Simulation summary

orthorhombic GeS (Pnma), sheet, 2 layers
functional: PBE0@PBE
EA: 2.9 eV
measured: GeS (Pnma): electron affinity = 4.11 eV (photoemission ionisation energy minus band gap)

GaAlPSb (R3m), (11-20) surface, 6.2 Å film
functional: HSE06@PBE
EA: 4.6 eV

monoclinic Ge2AsP (Cm), atomically thin sheet, 1 monolayer
functional: LDA
EA: 4.1 eV

orthorhombic dirubidium trisulfide (Cmc21), (100) surface plane, 15.1 Å thick
functional: PBE+D3(BJ)
EA: 2.7 eV

rhombohedral HgZnTe2 (R3m), (11-20) surface plane, 8.9 Å thick
functional: PBEsol
EA: 4.0 eV

α-aluminum(III) oxide, (0001) surface plane, 6.6 Å thick
functional: HSE06@PBE
EA: 1.6 eV
measured: Al2O3 (amorphous): electron affinity = 3 eV

PbSnSSe (R3m), (11-20) surface, 4.3 Å film
functional: PBEsol
EA: 3.3 eV

Cs2TiCl6 (Fm-3m), (111) surface, 11.8 Å film
functional: PBE
EA: 4.3 eV

orthorhombic GaAlP2 (Pmc21), (010) surface plane, 20.2 Å thick
functional: HSE06@PBE
EA: 3.8 eV

monoclinic MoSeTe (Cm), atomically thin sheet, 1 monolayer
functional: LDA
remark: doubtful
EA: 3.8 eV

zinc-blende SiGe, (110) surface plane, 9.9 Å layer with hydrogen surface passivation
functional: r²SCAN
EA: 3.3 eV

tetragonal SnSi5 (I-4m2), (100) surface plane, 7.9 Å layer with hydrogen surface passivation
functional: PBE
EA: 3.7 eV